Simulation summary

[PBEsol] orthorhombic ordered Ga0.25Al0.75 (Cmmm): elastic Debye temperature = 312.0 K
[PBE] inverse Heusler Mn2CoSi: elastic Debye temperature = 553.5 K
[r2SCAN] tetragonal ordered CdSe0.5Te0.5 (P4/mmm), at 1.5 gigapascals: elastic Debye temperature = 231.2 K
[PBEsol] orthorhombic Os1 Se2 (Pnnm): elastic Debye temperature = 382.7 K
[PBE] trigonal ordered ZnSe0.5Te0.5 (P3m1): elastic Debye temperature = 234.8 K
[PBE] trigonal C1 Ge4 Sn1 (P3m1): elastic Debye temperature = 293.3 K
[PBEsol] tetragonal Al1 C2 Ta1 (P4/mmm): elastic Debye temperature = 663.8 K
[PBE] GaAlN2 (P3m1): elastic Debye temperature = 729.2 K
[r2SCAN] half-Heusler MnPtSb: elastic Debye temperature = 229.1 K
[LDA] bcc Fe (Im-3m): elastic Debye temperature = 531.7 K [experimental value: Debye temperature 464 K (300 K, from elastic constants)]
[PBE] Si-III (remark: doubtful): elastic Debye temperature = 635.7 K [experimental value: Debye temperature 517 K (polycrystal, calorimetric, low-temperature heat capacity)]
[PET-OMat-S (machine-learned potential)] monoclinic Mg1 Mn1 O2 (Cm): elastic Debye temperature = 458.6 K
[vdW-DF-C09] orthorhombic Al2 Ba3 Pb2 (Immm): elastic Debye temperature = 180.6 K
[PBE] trigonal ordered In0.5Al0.5Sb (P3m1): elastic Debye temperature = 225.6 K
[PBEsol] orthorhombic Ge2 Pt1 (Pnnm): elastic Debye temperature = 296.0 K
[PBE] tetragonal C2 Hf1 Nb1 (P4/mmm): elastic Debye temperature = 635.0 K
[PBE] tetragonal Ag3 Cu3 N2 (P-4m2): elastic Debye temperature = 246.6 K
[PBE] tetragonal B1 In1 P2 (P-4m2): elastic Debye temperature = 449.7 K
[PBEsol] orthorhombic Cu1 Ga1 S1 Se1 (Pmm2): elastic Debye temperature = 312.2 K
[PBEsol] trigonal Ge1 O6 Sb2 (P-31m): elastic Debye temperature = 412.8 K
[rigid-ion Morse (force field)] cubic ZrO2: elastic Debye temperature = 761.5 K
[r2SCAN] rhombohedral Al3 Bi1 O6 (R3): elastic Debye temperature = 610.1 K
[PBEsol] tetragonal ordered K0.5Rb0.5H (P4/mmm): elastic Debye temperature = 256.1 K
[PBEsol] trigonal Mo1 N2 Ru1 (P-3m1): elastic Debye temperature = 561.5 K
[r2SCAN] ZrAl (P4/mmm): elastic Debye temperature = 426.6 K
[r2SCAN] ThWB4 (Cmmm): elastic Debye temperature = 619.1 K
[r2SCAN] trigonal ordered In0.25Ga0.75P0.75As0.25 (P3m1): elastic Debye temperature = 372.8 K
[PBEsol] Mg2Pt3O8 (P63mc): elastic Debye temperature = 379.6 K
[PET-OMat-S (machine-learned potential)] wurtzite BeSe (P63mc): elastic Debye temperature = 458.1 K
[SevenNet-l3i5 (machine-learned potential)] orthorhombic ordered AlP0.5As0.25Sb0.25 (Pmm2): elastic Debye temperature = 362.0 K
[PBEsol] HgMg3S2Se2 (P3m1): elastic Debye temperature = 223.9 K
[PBE] Ni (Fm-3m): elastic Debye temperature = 490.5 K [experimental value: Debye temperature 450 K (calorimetric, low-temperature limit)]